Computed values

Formula; Symmetry; System; lab value; Method; Remark; Result
titanium monoaluminide (TiAl); P-6m2; neutral Al monovacancy, 36-atom supercell; -; PW91; -; average DOS within approximately ±0.4 eV of the Fermi level 1.122 states/eV per atom
Mn3Fe3Co2; P-4m2; V substituting for Mn (next to 4 Fe and 4 Mn), 1 in 12; -; DFT-PBEsol; doubtful; "average DOS within approximately ±0.4 eV of the Fermi level 1.019 states/eV per atom; spin polarization around the Fermi energy 19.20 %; total magnetization of the cell 55.89 μ_B; highest spin moment of any atom 2.468 μ_B"
GePb2; I-4m2; neutral Ge monovacancy, 30-atom supercell; -; DFT-PBE; -; average DOS within approximately ±0.4 eV of the Fermi level 0.398 states/eV per atom
TiTaSi4; F222; Nb-on-Ta substitution, Nb doping level: 25%; -; DFT-PBE; -; average DOS within approximately ±0.4 eV of the Fermi level 0.292 states/eV per atom
CuAl3; P4/mmm; -; -; DFT (LDA); -; average DOS within approximately ±0.4 eV of the Fermi level 0.346 states/eV per atom
CuIn2Te4; I-4; Si substituting for In (site 1 of 2), 1 in 10; -; PBE+D3(BJ); doubtful; average DOS within approximately ±0.4 eV of the Fermi level 0.389 states/eV per atom
WCrN2; P3m1; -; -; DFT-PBE; doubtful; average DOS within approximately ±0.4 eV of the Fermi level 0.586 states/eV per atom
CaCo2P2; I4/mmm; -; ordered moment 0.35 μB (single crystal, for Co, 4.2 K, zero-field 59Co NMR); DFT-PBEsol; -; "average DOS within approximately ±0.4 eV of the Fermi level 0.634 states/eV per atom; spin polarization around the Fermi energy 14.08 %; highest spin moment of any atom 0.510 μ_B"
WMoGeSi3; Cm; As-on-Ge substitution, As doping level: 16.7%; -; DFT-PBEsol; -; average DOS within approximately ±0.4 eV of the Fermi level 0.170 states/eV per atom
NiCuAl; P3m1; neutral antisite Al on the Cu sublattice, 27-atom supercell; -; DFT-PBE; -; average DOS within approximately ±0.4 eV of the Fermi level 0.590 states/eV per atom
WGe2SiO8; Cmm2; neutral O monovacancy (site 2 of 4), 24-atom supercell; -; DFT-PBEsol; -; average DOS within approximately ±0.4 eV of the Fermi level 0.182 states/eV per atom
VCoNiSi3; R3m; neutral antisite Si on the Co sublattice (next to 7 Si and 1 V), 36-atom supercell; -; DFT (LDA); -; average DOS within approximately ±0.4 eV of the Fermi level 0.526 states/eV per atom
GeSi3; R-3m; neutral antisite Si on the Ge sublattice, 32-atom supercell; -; DFT-PBEsol; -; average DOS within approximately ±0.4 eV of the Fermi level 0.472 states/eV per atom
Zr3WMo2N6; R3; -; -; DFT-PBE; -; average DOS within approximately ±0.4 eV of the Fermi level 0.259 states/eV per atom
Zr2Ni; I4/mcm; neutral antisite Zr on the Ni sublattice, 24-atom supercell; -; DFT-PBE; -; average DOS within approximately ±0.4 eV of the Fermi level 1.081 states/eV per atom
La2Zn6Ge3; P-62m; -; -; DFT-PBEsol; -; average DOS within approximately ±0.4 eV of the Fermi level 0.174 states/eV per atom